Calculated properties

compound & symmetry & system & theory & remark & result & experiment \\
\hline
BrClH2O2Sr2 & P3m1, #156 & - & DFT-HSE06 & - & calculated smallest valence-to-conduction band separation at the same k-point 5.81 eV; calculated band-gap energy (incl. SOC) 5.64 eV; calculated E_g^dir (with SOC) 5.64 eV & - \\
Yb3AuIn3Ge2 & P-62m & - & DFT-HSE06 & - & calculated band gap 0.0 eV & band gap = 0 eV (metallic, no gap) \\
Rh2SnTe & P21/c & 119Sn Mössbauer spectrum & DFT-r2SCAN & - & Sn Mössbauer shift δ (w.r.t. CaSnO3 or SnO2) 1.75 mm/s; tin quadrupole splitting Δ -1.15 mm/s; V_zz(Sn) 13.0 ×10²¹ V/m²; asymmetry parameter of the electric field gradient at Sn 0.63 & - \\
Heusler MgNi2In & Fm-3m & - & DFT-r2SCAN & - & Ni-3d N(E_F) per eV per Ni atom 0.73; In-5s N(E_F) per eV per In atom 0.063; In-5p N(E_F) per eV per In atom 0.46 & - \\
chromium ferrite & P41, #76 & - & r2SCAN+U & - & Fe 3d orbital occupancy per atom 6.0; occupied Fe 3d band center relative to the valence band maximum -4.93 eV; Cr 3d orbital occupancy per atom 4.1; occupied Cr 3d band center relative to the valence band maximum -3.20 eV; O 2p orbital occupancy per atom 5.1; occupied O 2p band center relative to the valence band maximum -4.54 eV & - \\
SrCaSn(PO4)2 & P21/m & - & DFT-r2SCAN & - & m_e* 1.90 m₀ & - \\
K2Ag4S3 & C2/m & - & DFT-r2SCAN & - & calculated band gap 0.4 eV & - \\
IrMnPt14 & Amm2, #38 & - & DFT-r2SCAN & - & total magnetic moment per atom 0.0 μ_B/atom & - \\
Tl2PaWO6 & Fm-3m & - & DFT-r2SCAN & - & on-site magnetic moment m_Pa 0.23 μ_B; on-site magnetic moment m_W 0.34 μ_B & - \\
ordered Cs1.5K0.5TcO4 & C2/m, #12 & - & DFT-r2SCAN & - & Cs 5p orbital occupancy per atom 5.9; occupied Cs 5p band center relative to the valence band maximum -9.31 eV; K 3p orbital occupancy per atom 5.9; occupied K 3p band center relative to the valence band maximum -14.23 eV; Tc 4d orbital occupancy per atom 4.5; occupied Tc 4d band center relative to the valence band maximum -6.63 eV & - \\
Co3Al & Fm-3m & - & DFT-r2SCAN & - & interband imaginary permittivity ε″ at 3 eV 9.7; interband imaginary permittivity ε″ at 5 eV 6.4 & - \\
InNi2Y6 & Immm, #71 & - & DFT-r2SCAN & - & ΔH_f -0.4 eV/atom & - \\
Sc2ZnZr & P4/mmm, #123 & - & DFT-r2SCAN & - & max. atomic-sphere spin moment m_s 0.29 μ_B & - \\
Au2Ga2ScZn2 & R-3m, #166 & - & DFT-r2SCAN & - & Sc 3d orbital occupancy per atom 2.1; E_F-referenced center of mass of the occupied Sc 3d partial DOS -2.35 eV; Au 5d orbital occupancy per atom 9.6; E_F-referenced center of mass of the occupied Au 5d partial DOS -5.60 eV; Zn 3d orbital occupancy per atom 10; E_F-referenced center of mass of the occupied Zn 3d partial DOS -7.61 eV & - \\
As2AuBa4Bi2 & C2/m, #12 & - & r2SCAN+rVV10 & - & reflectivity at 450 nm 43 %; reflectivity at 550 nm 40 %; reflectivity at 633 nm 39 %; reflectivity at 650 nm 39 % & - \\
Ga4La3Pt2 & C2/m, #12 & - & DFT-r2SCAN & - & interband imaginary permittivity ε″ at 0.5 eV 43; interband imaginary permittivity ε″ at 0.75 eV 37; interband imaginary permittivity ε″ at 1 eV 39; interband imaginary permittivity ε″ at 1.25 eV 35; interband imaginary permittivity ε″ at 1.5 eV 29; interband imaginary permittivity ε″ at 2 eV 19 & - \\
CaBi2HfO6 & R3 & - & DFT-r2SCAN & - & stiffness matrix element C11 137 GPa; stiffness matrix element C12 93.1 GPa; stiffness matrix element C13 29.6 GPa; stiffness matrix element C33 92.5 GPa; stiffness matrix element C44 28.7 GPa; stiffness matrix element C14 12.4 GPa & - \\
CaO6RuSr2 & P21/c, #14 & - & DFT-r2SCAN & - & mean atomic volume 14 A^3/atom & - \\
ErISe & Pmmn, #59 & - & DFT-HSE06 & 4f levels left out & calculated smallest valence-to-conduction band separation at the same k-point 2.99 eV; calculated band-gap energy (incl. SOC) 2.76 eV; calculated E_g^dir (with SOC) 2.76 eV & - \\
CuCr5S8 & F-43m & - & DFT-r2SCAN & - & V_zz(Cu) 0.00 ×10²¹ V/m² & - \\
La2Rh3IrSi4 & P-4m2 & - & DFT-r2SCAN & - & free-carrier plasma energy without interband screening 3.99 eV; lowest principal unscreened plasma frequency 2.12 eV; energy of the lowest plasmon mode 16.22 eV; plasmonic FOM (−Re ε/Im ε) at 633 nm 0.00; fraction of incident sunlight absorbed by an opaque specimen 44 %; VLT (10 nm film) 33 % & - \\
CaCd2In & Cmcm & - & DFT-r2SCAN & - & ω_p 4.29 eV; RMS Fermi velocity 7.38 ×10⁵ m/s; product of resistivity and mean free path 20.9 ×10⁻¹⁶ Ω m²; minimum plasma energy ħω_p 3.55 eV; plasma frequency along the direction where it is highest 5.10 eV; resistivity–mean free path product along the best axis 15.5 ×10⁻¹⁶ Ω m² & - \\
CaCl2Co4O12Te4 & C2/c, #15 & - & r2SCAN+U+rVV10 & - & stiffness matrix element C11 48.3 GPa; stiffness matrix element C12 30.9 GPa; stiffness matrix element C13 28.5 GPa; stiffness matrix element C22 127 GPa; stiffness matrix element C23 28.4 GPa; stiffness matrix element C33 88.9 GPa & - \\
Cu3NbO4 & I-42m, #121 & - & DFT-r2SCAN & - & Cu 3d orbital occupancy per atom 9.7; E_F-referenced center of mass of the occupied Cu 3d partial DOS -1.11 eV; Nb 4d orbital occupancy per atom 2.9; E_F-referenced center of mass of the occupied Nb 4d partial DOS -5.53 eV; O 2p orbital occupancy per atom 5.0; E_F-referenced center of mass of the occupied O 2p partial DOS -5.80 eV & - \\